Task: estimate the GGA-PBEsol result for NiCoB in Fmmm (ε_biax = -3.6% in the (100) plane, all other strains zero).
Answer: average nearest-neighbour interatomic distance 2.049 Å, d_min(Ni–first shell) 2.053 Å and maximum distance from Ni to its first-shell neighbors 2.611 Å

Task: estimate the GGA-PBE result for Al2CoRu in Fm-3m (-2.4% axial strain along [111] at fixed cross-section).
Answer: frequency of the lowest Γ-point optical mode (negative values denote imaginary frequencies) 219.8 cm-1

Task: estimate the GGA-PBEsol result for W2V in Fmmm (-1.6% isotropic strain within the (001) plane).
Answer: a 3.049 Å, b lattice parameter 4.358 Å, lattice parameter c 13.18 Å, ρ_calc 15.87 g cm⁻³, average nearest-neighbour interatomic distance 2.641 Å and d_min(W–first shell) 2.641 Å

Q: What does PBE+D3(BJ) give for 3R-MoS2 (-1% isotropic strain within the (0001) plane)?
A: The volume per atom is 16.9 Å³/atom.
When unstrained MoS2 (R3m) is measured, the volume is 17.73 Å³/atom (diffraction).